Simulation summary

crystal & symmetry & case & theory & remark & result & measured \\
\hline
Sc4P3Bi & No. 221 & - & r2SCAN meta-GGA & - & volumetric mass density 4.760 g/cc; mean distance to the closest neighbouring atom 2.759 Å; a 5.519 Å; mean Sc-site bond distance (CN = 6) 2.759 Å & - \\
Bi2AcLi2Na & No. 164 & - & WC & doubtful: the gap is so narrow that the bands may be inverted & harmonic mean of the directional hole effective masses 0.167 m₀ & - \\
ZrTi3Si3Ge & Pm & +1.8% shear strain between [100] and [010] & vdW-DF3-opt1 & - & theoretical bandgap 0.00 eV & - \\
Zn2GeSn3O6 & Cm & - & PBEsol+U & - & theoretical minimum direct band gap 1.518 eV & - \\
CuAgK2Te2 & No. 187 & - & AM05 & - & harmonic mean of the directional hole effective masses 0.167 m₀; G_Hill 18.67 GPa; Hill-averaged Young's modulus 46.78 GPa; elastic constant C11 90.71 GPa; elastic constant C12 40.14 GPa & - \\
C18H10Cl2O2S2 & No. 2 & under 4 GPa & r2SCAN+D4 & - & mean atomic volume 9.4 Å³/atom & C18H10Cl2O2S2 (P-1) at ambient pressure: volume = 11.20 Å³/atom (130 K, diffraction) \\
C2H12Ga2N2 & No. 14 & - & MVS & - & CBM effective mass 1.20 m₀ & - \\
Ge7Si2C3 & No. 156 & - & OFR2 & - & R(589 nm) 33.33 %; refractive index n (λ = 589 nm) 3.700; extinction coefficient at 589 nm 0.328; refractive index n (λ = 193 nm) 1.545; extinction coefficient at 193 nm 2.887 & - \\